DFT results

Formula & Symmetry & Case & Functional & Remark & Result & observed \\
\hline
ilmenite NiTiO3 & R-3 & (11-20) surface, 10.0 Å film & LDA+U & not the ground state & largest spin moment on one atom 1.749 μB & - \\
Mo1 Ta3 & I4/mmm, tetragonal & (100) surface, 4.6 Å thick film & DFT-LDA & doubtful: it includes the strain energy of another functional's geometry & surface energy 3.02 J/m2 & - \\
Hf1 N1 Zr3 & Pm-3m, cubic & - & HSE & - & density of states within about 0.4 eV of the Fermi level 0.697 states/eV per atom & - \\
BeAg2GeSe4 & I-4 & S substituting for Se, 1 in 16 & r²SCAN & - & substitution energy -0.24 eV & - \\
Cu2Si & P-62m & neutral H interstitial, 27-atom cell, Cu-rich & PET-OMat-S (machine-learned potential) & - & formation energy 1.22 eV & - \\
Ag1 Au4 Sn1 & C2/m, monoclinic & - & r²SCAN & - & density 15.24 g/cm³; mean distance to the nearest neighbour 2.933 Å; lattice constant a 5.084 Å; lattice constant b 8.913 Å; lattice constant c 5.075 Å; β of the conventional cell 106.0 ° & - \\
tellurium & P2_12_12_1, orthorhombic & (010) surface, 4.2 Å thick film & HSE & - & ionization energy 5.15 eV & Te (P3121): ionisation energy 4.9 eV (sum of gap and electron affinity) \\
Ge1 I6 Mn2 & P-31m, trigonal & neutral Mn vacancy defect (Vac_Mn), relative to the pure elements, supercell of 27 atoms & r²SCAN+rVV10 & not the ground state & formation energy 3.01 eV & - \\
Cd5 S3 Se3 Zn1 & Pm, monoclinic & neutral Cd vacancy defect (Vac_Cd) (site 1 of 5), supercell of 24 atoms & r²SCAN+D3(BJ)-ATM & - & calculated widest gap near the Fermi level 1.473 eV; calculated gap between filled and empty levels 0.000 eV & - \\
As1 Cu1 Hf1 Si1 & P4/nmm, tetragonal & - & r²SCAN & - & lattice constant a 3.622 Å; lattice constant c 9.676 Å; density 9.028 g/cm³; mean distance to the nearest neighbour 2.579 Å; shortest distance between two atoms 2.505 Å & a = 3.634, c = 9.601 Å \\
Pb1 Te3 & P4/nmm, tetragonal & (100) surface, 11.2 Å thick film & r²SCAN & - & mean distance to the nearest neighbour 3.003 Å; distance between the film's outermost nuclei 9.374 Å; shortest distance between two atoms 2.919 Å & - \\
Al1 Co1 Nb1 & Pnma, orthorhombic & (010) surface, 7.7 Å thick film & HSE & - & calculated band gap 0.00 eV & - \\
ScZr12Zn3 & P4/mmm & W substituting for Zr (site 3 of 5), 1 in 24 & GGA-PBEsol & - & density of states within about 0.4 eV of the Fermi level 1.058 states/eV per atom & - \\
Au3 In3 Sb1 & R-3, rhombohedral & - & r²SCAN & - & density of states within about 0.4 eV of the Fermi level 0.367 states/eV per atom & - \\
Ni2 Pt1 Si4 & R-3m, rhombohedral & (11-20) surface, 9.2 Å thick film & HSE & doubtful: it includes the strain energy of another functional's geometry & surface energy 1.61 J/m2 & - \\
Ba9 Ca2 Sr1 & P4/mmm, tetragonal & - & WC & - & density of states within about 0.4 eV of the Fermi level 1.097 states/eV per atom & - \\